Relaxed structures from a DFT study of Pt on Zr's site in HfZrO4 (Cmmm)

They can include metastable forms and reference structures, such as a clean host or a free molecule. Learned potentials proposed many of the starting structures, and made any amorphous part.

A periodic cell (Hf24O96PtZr23, charge +2, atomic moments summing to 1.8 μB), relaxed in r2SCAN:
144
Lattice="-13.71 0 0 -6.855 -6.8707 9.7154 -6.855 6.8707 9.7154" pbc="T T T"
Hf -6.821 0 0.016
O -4.774 0 -0.001
O -2.078 0 0.001
Hf -0.022 0 0.014
O -11.582 0 0.098
O -8.992 0 0.111
Pt -10.283 0 1.62
Zr -3.428 0 1.619
O -11.573 0 3.128
O -8.983 0 3.142
O -15.792 0 3.24
Hf -13.745 0 3.222
Hf -6.833 0 3.224
O -4.777 0 3.237
O -13.669 -1.315 4.84
O -6.891 -1.315 4.845
O -13.67 1.315 4.841
O -6.891 1.315 4.845
Zr -6.857 -3.436 4.858
O -10.285 -2.099 4.854
O -3.43 -2.112 4.858
Zr -17.141 0 4.865
Zr -10.263 0 4.892
O -10.285 2.099 4.855
O -3.429 2.112 4.858
Zr -6.857 3.436 4.858
Hf -17.137 -3.442 6.452
O -15.057 -3.424 6.471
O -12.363 -3.446 6.483
Hf -10.283 -3.429 6.502
O -8.203 -3.442 6.482
O -5.507 -3.429 6.472
O -15.789 0 6.474
Hf -13.706 0 6.474
O -11.618 0 6.461
O -8.94 0 6.469
Hf -6.849 0 6.476
O -4.772 0 6.477
Hf -17.137 3.443 6.452
O -15.057 3.426 6.471
O -12.363 3.445 6.483
Hf -10.283 3.428 6.502
O -8.203 3.443 6.482
O -5.507 3.429 6.472
O -13.751 -5.556 8.113
O -6.819 -5.556 8.109
O -17.135 -4.772 8.1
O -10.28 -4.759 8.096
Zr -13.712 -3.432 8.097
Zr -6.853 -3.435 8.096
O -17.137 -2.122 8.1
O -10.284 -2.11 8.099
O -13.71 -1.322 8.093
O -6.85 -1.323 8.094
Zr -17.135 0 8.099
Zr -10.287 0 8.113
O -13.71 1.322 8.093
O -6.851 1.323 8.095
O -17.135 2.122 8.099
O -10.283 2.109 8.099
Zr -13.712 3.432 8.097
Zr -6.853 3.435 8.096
O -17.136 4.772 8.099
O -10.282 4.759 8.096
O -13.75 5.555 8.113
O -6.819 5.556 8.109
O -19.208 -3.455 9.724
Hf -17.136 -3.418 9.676
O -15.065 -3.448 9.723
O -12.366 -3.438 9.711
Hf -10.282 -3.435 9.723
O -8.199 -3.437 9.711
O -18.476 0 9.718
O -15.797 -0.001 9.719
Hf -13.708 0 9.716
O -11.629 0 9.715
O -8.937 -0.001 9.713
Hf -6.857 0 9.715
Hf -17.136 3.418 9.676
O -15.065 3.449 9.723
O -12.365 3.437 9.711
Hf -10.282 3.435 9.723
O -8.199 3.438 9.711
O -19.207 3.455 9.724
O -20.572 -5.549 11.337
O -13.704 -5.549 11.332
O -17.138 -4.906 11.335
O -10.282 -4.762 11.335
Zr -20.572 -3.429 11.335
Zr -13.703 -3.429 11.334
O -17.138 -2.16 11.335
O -10.283 -2.113 11.334
O -20.562 -1.322 11.334
O -13.713 -1.322 11.335
Zr -17.138 0 11.335
Zr -10.283 0 11.335
O -20.563 1.322 11.334
O -13.713 1.322 11.335
O -10.282 2.113 11.335
O -17.137 2.16 11.334
Zr -20.572 3.429 11.335
Zr -13.704 3.429 11.334
O -10.283 4.762 11.335
O -17.138 4.906 11.335
O -20.572 5.549 11.337
O -13.703 5.549 11.332
O -15.068 -3.455 12.945
O -19.211 -3.449 12.946
Hf -10.283 -3.435 12.947
O -19.21 3.448 12.946
Hf -10.283 3.435 12.947
O -15.068 3.455 12.945
O -21.91 -3.437 12.958
Hf -17.14 -3.418 12.994
O -12.367 -3.438 12.958
O -22.646 0 12.954
Hf -20.566 0 12.954
O -18.478 0 12.95
O -15.799 0 12.952
Hf -13.708 0 12.954
O -11.628 0 12.956
O -21.91 3.438 12.958
Hf -17.14 3.418 12.994
O -12.366 3.437 12.958
Zr -20.563 -3.431 14.572
O -17.14 -2.122 14.57
O -10.282 -2.109 14.57
O -20.565 -1.322 14.576
O -13.714 -1.323 14.575
Zr -17.14 0 14.571
Zr -10.279 0 14.556
O -20.566 1.322 14.577
O -13.715 1.323 14.575
O -17.139 2.122 14.57
O -10.281 2.11 14.57
Zr -20.563 3.432 14.573
O -22.657 0 16.209
Hf -20.57 0 16.195
O -18.487 0 16.196
O -15.793 0 16.192
Hf -13.716 0 16.193
O -11.626 0 16.2
Zr -24.012 0 17.777
Zr -17.134 0 17.804

A periodic cell (Hf24O96PtZr23, charge -2), relaxed in r2SCAN with forces of up to 0.13 eV/Å left:
144
Lattice="-13.71 0 0 -6.855 -6.8707 9.7154 -6.855 6.8707 9.7154" pbc="T T T"
Hf -6.892 0 0.03
O -4.798 0 0.004
O -8.935 -0.001 0.051
Pt -10.281 -0.001 1.618
Zr -3.427 0 1.619
O -15.764 0 3.234
Hf -13.668 0 3.21
O -11.626 0 3.187
Hf -6.783 0 3.262
O -4.7 0 3.258
O -8.648 0 3.734
O -13.685 -1.322 4.849
Zr -10.275 0 4.766
O -13.686 1.322 4.849
Zr -13.7 -3.433 4.854
Zr -6.828 -3.427 4.865
O -17.126 -2.116 4.863
O -10.334 -2.119 4.863
O -6.662 -1.355 4.911
Zr -17.102 0 4.868
O -6.663 1.355 4.911
O -17.126 2.116 4.864
O -10.333 2.119 4.864
Zr -13.7 3.433 4.854
Zr -6.828 3.428 4.865
O -8.208 -3.381 6.449
O -8.209 3.382 6.449
O -5.5 -3.49 6.505
Hf -17.134 -3.434 6.492
O -15.049 -3.425 6.471
O -12.37 -3.444 6.484
Hf -10.285 -3.436 6.463
O -15.761 0 6.492
Hf -13.676 0 6.474
O -11.622 0 6.495
O -8.912 0 6.515
Hf -6.856 0 6.467
O -4.735 0 6.503
Hf -17.134 3.435 6.492
O -15.049 3.427 6.471
O -12.37 3.444 6.484
Hf -10.285 3.437 6.463
O -5.5 3.489 6.505
O -7.051 -5.515 8.043
O -7.047 5.516 8.044
O -13.732 -5.549 8.106
O -17.084 -4.752 8.091
O -10.292 -4.755 8.091
Zr -13.719 -3.438 8.101
Zr -6.882 -3.444 8.089
O -17.131 -2.119 8.11
O -10.287 -2.119 8.098
O -13.706 -1.326 8.1
O -6.837 -1.323 8.103
Zr -17.126 0 8.101
Zr -10.267 0 8.063
O -13.706 1.326 8.1
O -6.837 1.323 8.103
O -17.13 2.119 8.109
O -10.287 2.12 8.098
Zr -13.719 3.438 8.101
Zr -6.882 3.444 8.089
O -17.088 4.752 8.092
O -10.292 4.755 8.091
O -13.732 5.549 8.106
O -19.229 -3.464 9.697
Hf -17.144 -3.488 9.727
O -15.053 -3.436 9.725
O -12.369 -3.436 9.72
Hf -10.29 -3.436 9.714
O -8.212 -3.416 9.724
O -18.476 0 9.722
O -15.779 0 9.734
Hf -13.7 0 9.72
O -11.624 0 9.719
O -8.931 0 9.72
Hf -6.853 0 9.706
O -15.053 3.437 9.725
O -12.369 3.436 9.72
Hf -10.29 3.437 9.714
O -8.212 3.417 9.724
O -19.229 3.463 9.697
Hf -17.144 3.487 9.728
O -20.595 -5.546 11.315
O -17.137 -4.792 11.335
O -10.282 -4.757 11.335
Zr -20.557 -3.44 11.326
Zr -13.716 -3.44 11.344
O -17.137 -2.137 11.335
O -10.282 -2.113 11.335
O -20.561 -1.325 11.333
O -13.712 -1.325 11.337
Zr -17.137 0 11.335
Zr -10.282 0 11.335
O -20.562 1.325 11.333
O -13.712 1.325 11.337
O -17.137 2.136 11.335
O -10.282 2.113 11.335
Zr -20.557 3.44 11.326
Zr -13.716 3.44 11.344
O -17.137 4.792 11.335
O -10.282 4.757 11.335
O -20.593 5.546 11.314
O -13.679 -5.546 11.356
O -13.678 5.546 11.356
Hf -17.13 -3.488 12.942
O -19.221 -3.437 12.946
O -12.352 -3.417 12.946
O -18.494 0 12.936
O -15.798 0 12.948
O -19.22 3.437 12.945
O -12.352 3.417 12.946
Hf -17.13 3.488 12.942
O -15.046 -3.463 12.973
O -21.905 -3.436 12.95
Hf -10.274 -3.436 12.957
O -22.649 0 12.951
Hf -20.574 0 12.951
Hf -13.711 0 12.965
O -11.633 0 12.95
O -21.904 3.436 12.95
Hf -10.274 3.437 12.956
O -15.046 3.464 12.973
O -23.987 -2.119 14.572
O -17.143 -2.119 14.56
O -20.567 -1.326 14.57
O -13.727 -1.323 14.568
Zr -24.006 0 14.608
Zr -17.148 0 14.569
O -20.568 1.326 14.57
O -13.727 1.323 14.568
O -23.986 2.12 14.572
O -17.143 2.119 14.561
O -22.651 0 16.177
Hf -20.597 0 16.197
O -18.512 0.001 16.178
O -15.828 -0.001 16.166
Hf -13.706 0 16.206
O -11.652 0 16.154
Zr -17.169 0 17.8
Zr -23.997 0 17.906
O -25.629 0.007 18.929
O -15.863 0 19.412
Hf -13.781 0 19.411

A periodic cell (Hf24O96PtZr23, charge -4), relaxed in r2SCAN with forces of up to 0.10 eV/Å left:
144
Lattice="-13.71 0 0 -6.855 -6.8707 9.7154 -6.855 6.8707 9.7154" pbc="T T T"
Hf -6.896 0.003 0.015
O -4.764 -0.011 0.018
Zr -3.404 -0.009 1.619
Pt -11.111 -0.73 2.318
Hf -13.685 -0.029 3.215
Hf -6.836 0.003 3.239
O -4.722 -0.007 3.248
O -15.795 -0.002 3.257
O -11.845 0.672 3.539
O -8.714 0.138 3.56
Zr -10.285 0.008 4.728
Zr -6.883 -3.428 4.862
O -3.441 -2.132 4.866
O -13.687 -1.344 4.851
O -6.765 -1.348 4.889
Zr -17.123 -0.009 4.865
O -13.917 1.333 4.921
O -6.705 1.349 4.912
O -3.429 2.108 4.86
O -10.19 2.165 4.927
Zr -13.749 3.4 4.862
Zr -6.87 3.415 4.865
O -10.246 -2.116 4.984
Hf -17.155 -3.46 6.516
O -15.069 -3.451 6.488
Hf -10.292 -3.479 6.461
O -8.207 -3.45 6.488
O -5.524 -3.462 6.483
O -12.38 -3.441 6.474
O -15.796 -0.073 6.504
Hf -13.701 -0.002 6.466
O -11.655 0.016 6.5
O -8.916 0.002 6.514
Hf -6.871 -0.004 6.47
O -4.768 -0.033 6.491
Hf -17.147 3.443 6.485
O -12.372 3.402 6.456
O -8.196 3.44 6.493
O -15.065 3.474 6.506
Hf -10.282 3.467 6.453
O -5.514 3.466 6.489
Zr -10.292 -0.002 8.044
O -17.153 2.055 8.027
O -13.645 -5.539 8.078
O -6.93 -5.54 8.078
O -17.162 -4.772 8.096
O -10.306 -4.764 8.126
Zr -13.708 -3.448 8.103
Zr -6.863 -3.448 8.102
O -17.157 -2.137 8.101
O -10.302 -2.122 8.102
O -13.721 -1.333 8.11
O -6.85 -1.333 8.106
Zr -17.153 -0.066 8.093
O -13.713 1.315 8.093
O -6.845 1.319 8.102
O -10.306 2.119 8.1
Zr -13.687 3.434 8.094
Zr -6.853 3.435 8.1
O -17.157 4.698 8.105
O -10.303 4.759 8.122
O -13.637 5.524 8.091
O -6.943 5.527 8.075
O -19.241 -3.451 9.718
O -15.054 -3.443 9.706
O -12.374 -3.423 9.73
Hf -10.294 -3.428 9.712
O -8.215 -3.418 9.721
O -18.501 0.008 9.726
O -15.797 0.012 9.722
Hf -13.716 0 9.712
O -11.641 0.002 9.725
O -8.95 -0.006 9.718
Hf -6.874 -0.006 9.716
Hf -17.137 3.311 9.698
O -19.239 3.408 9.732
O -15.046 3.354 9.682
O -12.376 3.424 9.742
Hf -10.299 3.42 9.713
O -8.223 3.383 9.705
Hf -6.873 6.862 9.708
Hf -17.146 -3.531 9.783
O -17.028 4.65 11.142
O -20.654 -5.549 11.314
O -13.661 -5.538 11.338
O -10.289 -4.757 11.337
O -17.127 -4.679 11.348
Zr -20.564 -3.461 11.341
Zr -13.746 -3.449 11.343
O -17.149 -2.096 11.347
O -10.297 -2.115 11.342
O -20.582 -1.334 11.332
O -13.722 -1.326 11.332
Zr -17.15 -0.008 11.35
Zr -10.294 -0.004 11.343
O -20.61 1.307 11.34
O -13.728 1.322 11.345
O -10.294 2.105 11.346
Zr -20.604 3.431 11.335
Zr -13.768 3.441 11.34
O -10.287 4.741 11.343
O -20.792 5.507 11.291
O -13.702 5.538 11.342
O -17.152 2.09 11.378
Hf -17.165 -3.536 12.932
O -21.933 -3.425 12.943
O -12.39 3.409 12.947
Hf -17.2 3.632 12.93
O -19.256 -3.404 12.976
O -15.054 -3.425 12.971
O -12.374 -3.421 12.951
Hf -10.301 -3.449 12.958
O -22.665 -0.011 12.964
Hf -20.588 -0.022 12.963
O -18.512 -0.007 12.956
O -15.795 -0.008 12.959
Hf -13.719 -0.01 12.959
O -11.643 -0.006 12.959
O -21.941 3.41 12.972
O -19.266 3.355 12.957
Hf -10.312 3.43 12.972
O -15.086 3.489 12.968
O -17.161 2.136 14.545
O -17.155 -2.085 14.586
O -10.294 -2.122 14.565
O -20.592 -1.336 14.579
O -13.724 -1.327 14.574
Zr -24.012 -0.007 14.641
Zr -17.154 0.022 14.573
O -20.591 1.307 14.58
O -13.733 1.323 14.566
O -10.302 2.103 14.58
Zr -20.584 3.413 14.581
O -22.656 -0.022 16.193
Hf -20.605 -0.018 16.207
O -18.507 0.01 16.173
O -15.817 0.016 16.188
Hf -13.718 -0.005 16.198
O -11.664 -0.016 16.186
Zr -17.184 -0.004 17.82
Zr -24.012 -0.045 17.993
O -22.529 0.015 19.247
O -25.487 -0.033 19.297
O -15.84 0.016 19.398

A periodic cell (Hf24O96PtZr23, charge -3, atomic moments summing to 0.9 μB), relaxed in r2SCAN:
144
Lattice="-13.71 0 0 -6.855 -6.8707 9.7154 -6.855 6.8707 9.7154" pbc="T T T"
Hf -13.701 0.001 0.003
Hf -6.888 0.002 0.007
O -4.756 0 0.005
Zr -3.445 -0.006 1.617
Pt -10.839 -0.679 2.273
Hf -13.735 0.037 3.245
Hf -6.9 -0.019 3.232
O -4.777 -0.023 3.249
O -15.816 0.012 3.256
O -8.879 -0.052 3.378
O -11.819 0.587 3.532
O -13.677 -1.324 4.841
Zr -10.306 0.02 4.823
Zr -13.699 -3.439 4.863
Zr -6.848 -3.438 4.864
O -3.438 -2.13 4.866
O -6.814 -1.339 4.884
Zr -3.448 -0.014 4.862
O -13.896 1.342 4.926
O -6.838 1.322 4.866
O -10.155 2.148 4.918
O -3.428 2.101 4.854
Zr -13.737 3.425 4.864
Zr -6.872 3.425 4.863
O -10.272 -2.111 4.971
O -12.349 3.395 6.446
Hf -17.136 -3.464 6.516
Hf -10.276 -3.477 6.463
O -8.193 -3.451 6.484
O -15.05 -3.439 6.477
O -12.363 -3.437 6.479
O -5.508 -3.45 6.49
O -15.805 -0.074 6.487
Hf -13.716 -0.007 6.481
O -11.654 0.011 6.517
O -8.936 0.012 6.509
Hf -6.875 -0.001 6.476
O -4.788 -0.017 6.487
Hf -17.128 3.436 6.478
O -8.181 3.449 6.503
O -5.506 3.435 6.475
O -15.049 3.471 6.506
Hf -10.263 3.466 6.46
O -17.134 2.046 8.018
O -13.637 -5.536 8.079
O -6.9 -5.542 8.094
O -17.156 -4.777 8.095
O -10.28 -4.765 8.126
Zr -13.7 -3.448 8.103
Zr -6.856 -3.443 8.104
O -17.144 -2.139 8.1
O -10.287 -2.119 8.103
O -13.72 -1.332 8.114
O -6.859 -1.326 8.105
Zr -17.144 -0.071 8.095
Zr -10.29 0 8.087
O -13.696 1.309 8.091
O -6.852 1.324 8.106
O -10.285 2.119 8.109
Zr -13.659 3.433 8.09
Zr -6.828 3.443 8.102
O -17.146 4.689 8.102
O -10.289 4.759 8.118
O -13.625 5.525 8.087
O -6.913 5.533 8.086
O -18.598 6.806 9.625
O -19.23 -3.442 9.718
O -15.045 -3.445 9.708
O -12.364 -3.428 9.73
Hf -10.284 -3.428 9.714
O -8.204 -3.417 9.724
O -18.494 0.006 9.722
O -15.794 0.012 9.718
Hf -13.712 0.001 9.719
O -11.633 0.001 9.736
O -8.941 -0.003 9.73
Hf -6.863 -0.001 9.719
Hf -17.107 3.297 9.684
O -15.012 3.307 9.66
O -19.207 3.416 9.737
O -12.353 3.428 9.745
Hf -10.279 3.428 9.72
O -8.194 3.43 9.72
O -8.962 6.848 9.721
Hf -17.135 -3.537 9.78
O -16.853 4.617 11.132
O -20.639 -5.536 11.321
O -10.288 -4.758 11.338
Zr -13.733 -3.451 11.342
Zr -20.553 -3.441 11.34
O -17.143 -2.1 11.344
O -10.288 -2.115 11.344
O -20.569 -1.324 11.337
O -13.712 -1.328 11.334
O -20.58 1.318 11.344
O -13.713 1.316 11.349
O -10.271 2.107 11.345
Zr -20.574 3.427 11.34
Zr -13.755 3.435 11.333
O -13.697 5.531 11.331
O -13.685 -5.549 11.352
O -17.123 -4.685 11.353
Zr -17.142 -0.015 11.352
Zr -10.285 -0.003 11.365
O -17.15 2.083 11.378
O -10.275 4.746 11.351
O -20.594 5.543 11.368
Hf -17.152 -3.521 12.928
O -21.922 -3.426 12.946
O -19.22 3.423 12.946
O -12.37 3.412 12.943
Hf -17.143 3.599 12.923
O -19.242 -3.416 12.98
O -15.048 -3.416 12.962
O -12.369 -3.432 12.959
Hf -10.292 -3.447 12.957
O -22.648 -0.006 12.97
Hf -20.572 -0.01 12.969
O -18.497 -0.01 12.961
O -15.784 -0.01 12.958
Hf -13.708 -0.012 12.961
O -11.631 -0.008 12.969
O -21.914 3.423 12.968
Hf -10.292 3.427 12.973
O -15.053 3.458 12.982
O -17.137 2.137 14.54
O -17.14 -2.09 14.59
O -10.28 -2.125 14.567
O -20.573 -1.326 14.58
O -13.718 -1.331 14.579
Zr -23.993 -0.008 14.65
Zr -17.139 0.016 14.577
O -20.56 1.323 14.576
O -13.713 1.318 14.574
O -23.996 2.103 14.582
O -22.636 -0.02 16.197
Hf -20.584 -0.008 16.21
O -18.483 0.012 16.184
O -15.795 0.017 16.192
Hf -13.7 -0.005 16.202
O -11.648 -0.021 16.192
Zr -17.147 -0.004 17.823
Zr -24.004 -0.052 17.992
O -22.52 0.018 19.243

A periodic cell (Hf24O96PtZr23, charge -1, atomic moments summing to 1 μB), relaxed in r2SCAN:
144
Lattice="-13.71 0 0 -6.855 -6.8707 9.7154 -6.855 6.8707 9.7154" pbc="T T T"
O -8.946 -0.001 0.046
Hf -6.881 0 0.024
O -4.789 0 0.003
Pt -10.281 0 1.619
Zr -3.427 0 1.619
O -15.774 0 3.235
Hf -13.681 0 3.215
O -11.617 0.001 3.192
Hf -6.83 0 3.25
O -4.738 0 3.249
O -8.817 0 3.412
O -13.69 -1.321 4.848
Zr -10.264 -0.001 4.799
O -13.69 1.321 4.848
Zr -13.704 -3.434 4.856
Zr -6.846 -3.431 4.859
O -17.13 -2.115 4.859
O -10.303 -2.114 4.864
O -6.787 -1.332 4.878
Zr -17.114 0 4.856
O -6.788 1.332 4.878
O -17.13 2.114 4.859
O -10.302 2.114 4.864
Zr -13.704 3.434 4.856
Zr -6.845 3.431 4.859
O -5.505 -3.451 6.487
Hf -17.135 -3.431 6.484
O -15.052 -3.429 6.474
O -12.366 -3.443 6.481
Hf -10.283 -3.44 6.47
O -8.203 -3.42 6.468
O -15.774 -0.001 6.484
Hf -13.687 0 6.471
O -11.622 0 6.48
O -8.922 -0.001 6.471
Hf -6.843 0 6.478
O -4.752 0 6.488
Hf -17.135 3.431 6.485
O -15.052 3.428 6.474
O -12.366 3.442 6.481
Hf -10.283 3.44 6.47
O -8.203 3.42 6.468
O -5.505 3.45 6.487
O -13.728 -5.55 8.106
O -6.921 -5.539 8.076
O -17.115 -4.757 8.091
O -10.288 -4.757 8.096
Zr -13.714 -3.437 8.099
Zr -6.863 -3.44 8.095
O -17.133 -2.118 8.106
O -10.28 -2.115 8.095
O -13.705 -1.324 8.096
O -6.849 -1.323 8.101
Zr -17.127 0 8.1
Zr -10.273 0 8.07
O -13.705 1.324 8.096
O -6.849 1.323 8.101
O -17.132 2.117 8.106
O -10.28 2.115 8.095
Zr -13.714 3.437 8.099
Zr -6.863 3.44 8.095
O -17.116 4.756 8.091
O -10.288 4.756 8.096
O -13.728 5.55 8.106
O -6.921 5.538 8.076
Hf -17.139 -3.473 9.722
O -19.222 -3.446 9.709
O -15.053 -3.435 9.719
O -12.365 -3.433 9.717
Hf -10.284 -3.435 9.715
O -8.205 -3.428 9.718
O -18.48 0 9.72
O -15.784 -0.001 9.726
Hf -13.701 0 9.714
O -11.623 0 9.711
O -8.934 0 9.715
Hf -6.855 0 9.717
O -19.222 3.445 9.709
O -15.053 3.436 9.719
O -12.365 3.433 9.717
Hf -10.284 3.435 9.715
O -8.205 3.428 9.718
Hf -17.139 3.473 9.723
O -20.587 -5.546 11.324
O -13.686 -5.546 11.345
O -17.136 -4.795 11.335
O -10.282 -4.756 11.335
Zr -20.56 -3.44 11.332
Zr -13.713 -3.44 11.338
O -17.137 -2.135 11.335
O -10.282 -2.112 11.335
O -20.567 -1.324 11.336
O -13.706 -1.324 11.334
Zr -17.137 0 11.335
Zr -10.282 0 11.335
O -20.567 1.323 11.336
O -13.707 1.323 11.334
O -17.137 2.135 11.335
O -10.282 2.111 11.335
Zr -20.56 3.439 11.332
Zr -13.713 3.439 11.338
O -17.137 4.794 11.335
O -10.282 4.755 11.335
O -20.586 5.545 11.325
O -13.685 5.545 11.345
Hf -17.135 -3.474 12.947
O -18.489 0 12.944
O -15.794 0 12.95
Hf -17.135 3.473 12.947
O -21.909 -3.433 12.953
O -19.22 -3.436 12.951
O -15.051 -3.446 12.961
O -12.359 -3.428 12.952
Hf -10.279 -3.435 12.955
O -22.651 0 12.959
Hf -20.573 0 12.956
Hf -13.709 0 12.953
O -11.63 0 12.955
O -21.909 3.433 12.953
O -19.22 3.435 12.951
O -15.051 3.446 12.961
O -12.359 3.427 12.952
Hf -10.279 3.435 12.955
O -17.141 -2.118 14.563
O -10.284 -2.116 14.575
O -20.569 -1.324 14.574
O -13.715 -1.323 14.569
Zr -24.001 0 14.6
Zr -17.147 0 14.57
O -20.569 1.324 14.574
O -13.715 1.323 14.569
O -17.141 2.117 14.563
O -10.283 2.115 14.575
O -22.652 0 16.189
Hf -20.587 0 16.199
O -18.499 0 16.186
O -15.811 0 16.182
Hf -13.72 0 16.192
O -11.642 0 16.198
Zr -17.158 0 17.813
Zr -24.009 0 17.872
O -25.457 0 19.257
O -15.825 -0.001 19.421
Hf -13.732 0 19.42

A periodic cell (Hf24O96PtZr23, charge +1, atomic moments summing to 0.9 μB), relaxed in r2SCAN with forces of up to 0.11 eV/Å left:
144
Lattice="-13.71 0 0 -6.855 -6.8707 9.7154 -6.855 6.8707 9.7154" pbc="T T T"
Hf -13.714 0 0.015
Hf -6.849 0 0.015
O -4.777 0 0.001
O -2.078 0 0.001
O -11.598 0 0.077
O -8.967 0 0.081
Pt -10.283 0 1.619
Zr -3.427 0 1.619
O -15.788 0 3.238
Hf -13.715 0 3.223
O -11.597 0.001 3.158
O -8.966 0 3.162
Hf -6.85 0 3.224
O -4.776 0 3.238
O -13.683 -1.318 4.848
O -6.88 -1.318 4.848
Zr -10.28 0 4.85
O -13.684 1.318 4.848
O -6.88 1.318 4.849
Zr -13.708 -3.435 4.858
Zr -6.856 -3.435 4.858
O -10.284 -2.106 4.865
O -3.427 -2.112 4.856
Zr -3.427 0 4.856
O -10.283 2.105 4.865
O -3.427 2.112 4.856
Zr -13.708 3.435 4.858
Zr -6.856 3.435 4.858
Hf -17.137 -3.438 6.46
O -15.056 -3.427 6.473
O -12.363 -3.444 6.481
Hf -10.282 -3.433 6.494
O -8.201 -3.443 6.48
O -5.508 -3.428 6.473
O -15.79 0 6.475
Hf -13.706 0 6.473
O -11.622 0 6.462
O -8.942 0 6.461
Hf -6.858 0 6.473
O -4.774 0 6.475
Hf -17.137 3.438 6.459
O -15.056 3.428 6.473
O -12.364 3.443 6.481
Hf -10.282 3.433 6.495
O -8.201 3.443 6.481
O -5.508 3.428 6.474
O -13.736 -5.553 8.106
O -6.83 -5.553 8.105
O -17.136 -4.765 8.089
O -10.282 -4.759 8.098
Zr -13.711 -3.436 8.096
Zr -6.854 -3.436 8.096
O -17.138 -2.121 8.102
O -10.282 -2.11 8.097
O -13.711 -1.323 8.094
O -6.853 -1.323 8.094
Zr -17.137 0 8.093
Zr -10.283 0 8.098
O -13.712 1.323 8.094
O -6.853 1.323 8.094
O -17.137 2.121 8.101
O -10.282 2.111 8.097
Zr -13.712 3.436 8.096
Zr -6.854 3.436 8.096
O -17.136 4.766 8.089
O -10.283 4.759 8.098
O -13.735 5.553 8.106
O -6.83 5.553 8.105
O -19.212 -3.449 9.721
Hf -17.138 -3.438 9.686
O -15.062 -3.449 9.722
O -12.365 -3.434 9.712
Hf -10.283 -3.434 9.719
O -8.2 -3.434 9.712
O -18.478 0 9.717
O -15.796 0 9.718
Hf -13.706 0 9.714
O -11.629 0 9.713
O -8.936 0 9.713
Hf -6.858 0 9.714
O -19.212 3.449 9.721
Hf -17.138 3.437 9.686
O -15.062 3.45 9.722
O -12.365 3.434 9.712
Hf -10.283 3.434 9.719
O -8.2 3.435 9.712
O -20.578 -5.546 11.334
O -13.697 -5.546 11.335
O -17.137 -4.889 11.335
O -10.282 -4.758 11.334
Zr -20.57 -3.433 11.334
Zr -13.704 -3.433 11.335
O -17.137 -2.157 11.335
O -10.283 -2.113 11.334
O -20.562 -1.322 11.334
O -13.712 -1.322 11.334
Zr -17.137 0 11.335
Zr -10.282 0 11.334
O -20.562 1.322 11.334
O -13.713 1.322 11.334
O -10.282 2.113 11.334
O -17.137 2.157 11.334
Zr -20.57 3.433 11.335
Zr -13.704 3.433 11.335
O -10.282 4.758 11.335
O -17.137 4.889 11.335
O -20.577 5.546 11.335
O -13.697 5.546 11.335
O -19.212 -3.449 12.948
O -15.062 -3.449 12.948
O -19.212 3.449 12.948
O -15.062 3.449 12.948
O -21.909 -3.434 12.957
Hf -17.137 -3.437 12.984
O -12.365 -3.434 12.957
Hf -10.282 -3.434 12.95
O -22.646 0 12.956
Hf -20.568 0 12.955
O -18.478 0 12.951
O -15.797 0 12.951
Hf -13.706 0 12.955
O -11.629 0 12.956
O -21.909 3.434 12.957
Hf -17.137 3.437 12.984
O -12.365 3.434 12.957
Hf -10.282 3.434 12.95
O -17.137 -2.121 14.568
O -10.283 -2.11 14.572
O -20.563 -1.323 14.575
O -13.712 -1.323 14.575
Zr -17.138 0 14.576
Zr -10.282 0 14.571
O -20.563 1.323 14.575
O -13.712 1.323 14.575
O -17.137 2.121 14.568
O -10.282 2.111 14.572
O -22.653 0 16.208
Hf -20.569 0 16.196
O -18.484 0 16.194
O -15.791 0 16.194
Hf -13.707 0 16.196
O -11.622 0 16.208
Zr -23.994 0 17.82
Zr -17.137 0 17.813

A periodic cell (Hf12O48PtZr11, charge +2, net moment 2 μB), relaxed in HSE06 with forces of up to 0.21 eV/Å left:
72
Lattice="6.855 -6.8707 0 -6.855 -6.8707 0 0 0 -9.7154" pbc="T T T"
O -1.342 -10.294 -9.713
O 1.348 -10.327 -9.713
Hf 0.046 -6.872 -9.705
Hf 6.834 -6.872 -9.707
O -1.342 -3.449 -9.713
O 1.348 -3.417 -9.713
O -4.705 -6.872 -9.605
O -2.164 -6.872 -9.583
O -0.01 -12.416 -8.097
Zr 0.002 -10.307 -8.101
O 3.429 -9.023 -8.1
O -3.426 -8.801 -8.101
O 0.013 -8.2 -8.103
Pt -3.425 -6.872 -8.097
Zr 3.429 -6.872 -8.101
O 0.013 -5.544 -8.103
O -3.426 -4.943 -8.101
O 3.429 -4.722 -8.1
Zr 0.001 -3.437 -8.1
O -0.01 -1.328 -8.097
O -4.689 -6.872 -6.615
O -2.145 -6.872 -6.592
O -1.344 -10.288 -6.487
O 1.344 -10.321 -6.486
Hf 0.024 -6.872 -6.494
O 2.098 -6.872 -6.485
O 4.751 -6.872 -6.481
Hf 6.812 -6.872 -6.494
O -1.345 -3.456 -6.487
O 1.345 -3.423 -6.486
Hf 3.428 -10.286 -6.448
Hf 3.428 -3.458 -6.449
O 0.042 -12.421 -4.88
Zr 0.002 -10.305 -4.862
O -3.428 -8.957 -4.872
O 3.425 -8.99 -4.865
O -0.039 -8.192 -4.87
Zr 3.421 -6.872 -4.852
O -0.039 -5.552 -4.87
O -3.428 -4.787 -4.873
O 3.425 -4.753 -4.865
Zr 0.002 -3.439 -4.863
O 0.042 -1.324 -4.88
Zr -3.392 -6.872 -4.838
O -4.742 -6.872 -3.255
Hf -3.426 -10.288 -3.24
O -1.334 -10.323 -3.242
O 1.338 -10.292 -3.241
O -2.11 -6.872 -3.23
Hf 0.005 -6.872 -3.236
O 2.094 -6.872 -3.238
O 4.764 -6.872 -3.246
Hf -3.426 -3.456 -3.241
O 1.338 -3.452 -3.241
O -1.334 -3.421 -3.242
Hf -0.002 -0.001 -3.247
O 0.043 -12.422 -1.614
Zr 0.001 -10.309 -1.621
O -3.424 -8.956 -1.611
O 3.433 -8.99 -1.619
O -0.04 -8.194 -1.604
Zr -3.46 -6.872 -1.648
Zr 3.437 -6.872 -1.631
O -0.04 -5.55 -1.604
O -3.424 -4.788 -1.611
O 3.433 -4.755 -1.619
Zr 0.001 -3.435 -1.621
O 0.043 -1.322 -1.614
Hf 3.43 -10.285 -0.037
O 2.106 -6.872 -0.004
O 4.76 -6.872 0
Hf 3.431 -3.459 -0.037
